compound & symmetry & system & method & remark & result & measured \\
\hline
alpha-GeTe & R3m, no. 160 & under 1 GPa & SevenNet-l3i5 (machine-learned potential) & - & average volume per atom 27 Å³ per atom & GeTe (Fm-3m) at ambient pressure: volume = 26.81 Å³/atom (diffraction) \\
CaAl2HfO6 & Imm2 & - & revPBE & doubtful: it includes the strain energy of another functional's geometry & ΔE$_{f}$ -3.0 eV atom⁻¹ & - \\
KLi$_{2}$AuO$_{2}$ & I4mm, no. 107 & - & PBE & doubtful & hole effective mass m$_{h}$* harmonically averaged over directions 1.892 mₑ & - \\
HfTaSiGe & Pmn21 & - & PBE & - & average volume per atom 17 Å³ per atom & - \\